formula	symmetry	case	theory	remark	result	expt.
B2 CoAl	Pm-3m	-	DFT (r2SCAN)	-	isotropic modulus of rigidity 137 GPa; orientation-averaged Young's modulus 327 GPa; Poisson's ratio (polycrystalline average) 0.192; stiffness matrix element C11 323 GPa; stiffness matrix element C12 104 GPa; stiffness matrix element C13 104 GPa	Young's modulus = 294 GPa (B2)
orthorhombic YNiGe$_3$	Cmmm, no. 65	-	revPBE	-	longitudinal acoustic velocity (v$_L$) 5.03 km/s; transverse speed of sound 2.93 km/s; Debye temperature 363 K	Debye temperature = 236 K (from the heat capacity, on a single crystal)
orthorhombic BaSm$_2$ZnO$_5$	Pnma, no. 62	-	DFT (r2SCAN)	-	lattice parameter a 12.556 angstrom; unit cell dimension b 5.808 angstrom; c-axis length 7.204 angstrom	a = 12.575, b = 5.804, c = 7.198 Å (diffraction, on the paper's own axes)
hcp Ho	P63/mmc	-	AM05	-	stiffness matrix element C33 91.0 GPa; stiffness matrix element C44 27.9 GPa; stiffness matrix element C66 28.1 GPa	C33 = 79.6 GPa (295 K, measured values compiled by Hearmon), C44 = 25.9 GPa (295 K, measured values compiled by Hearmon)
1T-vanadium diselenide	-	-	vdW-DF3-opt2	-	net spin moment 0.19 μB per atom	-
tetragonal barium titanium oxide	-	-	DFT (r2SCAN)	-	formation energy -3.37 eV atom⁻¹	formation enthalpy = -1659.8 kJ/mol (298 K)
orthorhombic CsCu$_2$I$_3$	Cmcm, no. 63	-	r2SCAN+D3	-	cell volume per atom 34.2 Å³/atom	volume = 35.30 Å³/atom (diffraction)
B2 ErAu	-	-	rev-vdW-DF2	-	cell volume per atom 22.1 Å³/atom	volume = 21.94 Å³/atom (diffraction)
argyrodite-type Ag$_7$AsS$_6$	-	based on the r2SCAN crystal structure	hybrid DFT (HSE06)	-	calculated E$_g$^dir 1.50 eV	-
calcia	-	-	vdW-DF-cx	-	lattice parameter a 4.774 angstrom	a = 4.81 Å (powder, X-ray diffraction)
CaMg2Bi2	P-3m1	on the r2SCAN+rVV10 structure	r2SCAN0	-	calculated E$_{gap}$ 2.03 eV	-
α-K$_2$Hg$_3$Sn$_2$S$_8$	-	-	rVV10	-	formation energy -0.55 eV atom⁻¹	-
bertrandite (Be$_4$Si$_2$O$_7$(OH)$_2$)	-	-	vdW-DF-cx	-	isotropic modulus of rigidity 73.8 GPa; orientation-averaged Young's modulus 162 GPa; Poisson's ratio (polycrystalline average) 0.0975; stiffness matrix element C11 199 GPa; stiffness matrix element C12 3.7 GPa; stiffness matrix element C13 19.7 GPa	-
Pr2Te4O11	C2/c	-	AM05	-	cell volume per atom 15.7 Å³/atom	volume = 14.89 Å³/atom (diffraction)
A15 V3Si	Pm-3n	-	vdW-DF2	-	stiffness matrix element C33 220 GPa; stiffness matrix element C44 51.7 GPa; stiffness matrix element C66 51.7 GPa	C44 = 76.6 GPa (4.2 K)
orthorhombic copper germanate	-	-	PBEsol+U	on the crystal relaxed again in that, with a U of 7 eV on Cu	high-frequency relative permittivity 4.12	electronic permittivity = 3.5 (along x, axis labelled x in source)